Simulation summary

CdZn2S3 [I-4m2] was studied in PET-OMAD-S (machine-learned potential), where its elastic constant C44 equals 36.94 GPa, its Poisson's ratio (Hill average) equals 0.329, its longitudinal speed of sound in a polycrystal equals 4.854 km/s, its transverse speed of sound in a polycrystal equals 2.450 km/s and its elastic Debye temperature equals 296.8 K. InAu2Pt [I-4m2, tetragonal] was studied in SevenNet-0 (machine-learned potential), where its elastic constant C44 equals 15.51 GPa, its Poisson's ratio (Hill average) equals 0.461, its longitudinal speed of sound in a polycrystal equals 3.182 km/s, its transverse speed of sound in a polycrystal equals 0.855 km/s and its elastic Debye temperature equals 110.8 K. CuInSe2 (copper indium diselenide) [P3m1, trigonal] was studied in PBEsol, where its elastic constant C44 equals 13.01 GPa, its Poisson's ratio (Hill average) equals 0.358, its longitudinal speed of sound in a polycrystal equals 3.812 km/s, its transverse speed of sound in a polycrystal equals 1.794 km/s and its elastic Debye temperature equals 208.4 K. In experiments on CuInSe2 (I-42d), the Poisson's ratio is 0.35 (polycrystal, 295 K, from pulse-echo speeds of sound) and the transverse speed of sound is 1.982 km/s (polycrystal, 295 K, ultrasonic pulse-echo). In experiments on CuInSe2 (chalcopyrite, I-42d), the Debye temperature is 221.9 K. In experiments on CuInSe2 (diamond-like, I-42d), the longitudinal speed of sound is 3.77 km/s (literature experiment). Within MACE-MPA-0 (machine-learned potential), AgCo2La [P4/mmm, tetragonal] is found to have an elastic constant C44 of 50.09 GPa, a Poisson's ratio (Hill average) of 0.323, a longitudinal speed of sound in a polycrystal of 4.147 km/s, a transverse speed of sound in a polycrystal of 2.122 km/s and an elastic Debye temperature of 274.3 K. RhV2C [R-3m, rhombohedral] was studied in PET-OMat-S (machine-learned potential), where its elastic constant C44 equals 87.60 GPa, its Poisson's ratio (Hill average) equals 0.285, its longitudinal speed of sound in a polycrystal equals 7.033 km/s, its transverse speed of sound in a polycrystal equals 3.858 km/s and its elastic Debye temperature equals 565.2 K. ZnAuHfMg [F-43m, cubic] was studied in PBEsol, where its elastic constant C44 equals 72.04 GPa, its Poisson's ratio (Hill average) equals 0.324, its longitudinal speed of sound in a polycrystal equals 4.026 km/s, its transverse speed of sound in a polycrystal equals 2.054 km/s and its elastic Debye temperature equals 264.4 K. Within PET-MAD-S 1.6 (machine-learned potential), CdLa2Ba [P4mm, tetragonal] is found to have an elastic constant C44 of 17.71 GPa, a Poisson's ratio (Hill average) of 0.276, a longitudinal speed of sound in a polycrystal of 2.667 km/s, a transverse speed of sound in a polycrystal of 1.484 km/s and an elastic Debye temperature of 147.5 K. Al2CS [P-4m2, tetragonal] was studied in MACE-MPA-0 (machine-learned potential), where its elastic constant C44 equals 64.02 GPa, its Poisson's ratio (Hill average) equals 0.283, its longitudinal speed of sound in a polycrystal equals 8.533 km/s, its transverse speed of sound in a polycrystal equals 4.695 km/s and its elastic Debye temperature equals 627.6 K. Ba2Ag2AsBi [P-6m2, hexagonal] was studied in PET-MAD-S 1.6 (machine-learned potential), where its elastic constant C44 equals 24.31 GPa, its Poisson's ratio (Hill average) equals 0.241, its longitudinal speed of sound in a polycrystal equals 3.296 km/s, its transverse speed of sound in a polycrystal equals 1.924 km/s and its elastic Debye temperature equals 203.2 K. Within PET-OMAD-S (machine-learned potential), ZrHfAg [P4/nmm] is found to have an elastic constant C44 of 58.18 GPa, a Poisson's ratio (Hill average) of 0.376, a longitudinal speed of sound in a polycrystal of 3.506 km/s, a transverse speed of sound in a polycrystal of 1.564 km/s and an elastic Debye temperature of 193.0 K. Within MACE-MPA-0 (machine-learned potential), RhAuTe2 [R-3m, rhombohedral] is found to have an elastic constant C44 of 9.40 GPa, a Poisson's ratio (Hill average) of 0.383, a longitudinal speed of sound in a polycrystal of 3.368 km/s, a transverse speed of sound in a polycrystal of 1.469 km/s and an elastic Debye temperature of 163.8 K. GaPdLaCa [F-43m, cubic] was studied in HSE06, where its elastic constant C44 equals 24.46 GPa, its Poisson's ratio (Hill average) equals 0.349, its longitudinal speed of sound in a polycrystal equals 3.677 km/s, its transverse speed of sound in a polycrystal equals 1.772 km/s and its elastic Debye temperature equals 203.4 K. Within HSE03, InCuIrZr [F-43m, cubic] is found to have an elastic constant C44 of 73.53 GPa, a Poisson's ratio (Hill average) of 0.369, a longitudinal speed of sound in a polycrystal of 4.460 km/s, a transverse speed of sound in a polycrystal of 2.030 km/s and an elastic Debye temperature of 265.2 K. Within PET-MAD-S 1.6 (machine-learned potential), ordered Sn2.5Ge0.5C2 [I-4m2, tetragonal] is found to have an elastic constant C44 of 59.81 GPa, a Poisson's ratio (Hill average) of 0.291, a Vickers hardness (empirical estimate) of 8.028 GPa, a longitudinal speed of sound in a polycrystal of 5.249 km/s, a transverse speed of sound in a polycrystal of 2.850 km/s and an elastic Debye temperature of 360.4 K. Within PBEsol, InScS2 [R3m, rhombohedral] is found to have an elastic constant C44 of 23.03 GPa, a Poisson's ratio (Hill average) of 0.264, a longitudinal speed of sound in a polycrystal of 4.598 km/s, a transverse speed of sound in a polycrystal of 2.603 km/s and an elastic Debye temperature of 309.6 K. Ag6TeO6 (silver orthotellurate) [R-3, rhombohedral] was studied in MACE-MPA-0 (machine-learned potential), where its elastic constant C44 equals 19.98 GPa, its Poisson's ratio (Hill average) equals 0.376, its longitudinal speed of sound in a polycrystal equals 3.102 km/s, its transverse speed of sound in a polycrystal equals 1.382 km/s and its elastic Debye temperature equals 186.9 K.